When trigonal GeIn3SbSe7 (P3m1) ((0001) in-plane biaxial strain of -2.25%) is calculated with PBE0, the calculated smallest direct gap is 1.737 eV.

When tetragonal hafnium oxide (P4_2/nmc) is calculated with LDA, the calculated band gap is 4.5 eV. When HfO2 (P21/c) is measured, the band gap is 5.9 eV.

When tetragonal InZn2AgSe4 (I-42m) (at a pressure of 0.5 GPa) is calculated with PBEsol, the hole mass (harmonic mean over directions) is 0.108 m_e.

When HfSSe (P3m1) (-4.5% uniaxial strain along [0001], other dimensions held) is calculated with rev-vdW-DF2 (remark: without LO-TO splitting), the highest zone-center phonon is 306 cm⁻¹.

When MoZr2C2N (P3m1) is calculated with PET-OMAD-S (machine-learned potential), the bulk modulus is 256 GPa.

We ran r2SCAN on monoclinic Ta2YLaO8 (C2) (remark: doubtful: it includes the strain energy of another functional's geometry) and found that its formation energy is -3.6 eV per atom.

We ran PBE on monoclinic NbTaO5 (Pm) ((010) in-plane biaxial strain of +1%) and found that its longest distance from Nb to its first shell of neighbours is 2.323 Å and its strain normal to the (010) plane is -0.280 %.

When Pb2ZrTiO6 (Pmm2) is calculated with SevenNet-0 (machine-learned potential) (remark: without LO-TO splitting), the highest zone-center phonon is 714 cm⁻¹.

We ran PBE on In2PAs (R3m) and found that its volume is 28 Å³ per atom.

When rhombohedral FeRuSi4 (R-3m) is calculated with PBE (remark: doubtful: it includes the strain energy of another functional's geometry), the formation energy is -0.3 eV per atom.

We ran r2SCAN on tetragonal WGeSi (I4mm) ((001) in-plane biaxial strain of +1%) and found that its density of states within about 0.2 eV of the Fermi level is 0.115 states/eV per atom.

We ran PBEsol on O3-sodium chromite (R-3m) (remark: not the ground state) and found that its volume is 10 Å³ per atom.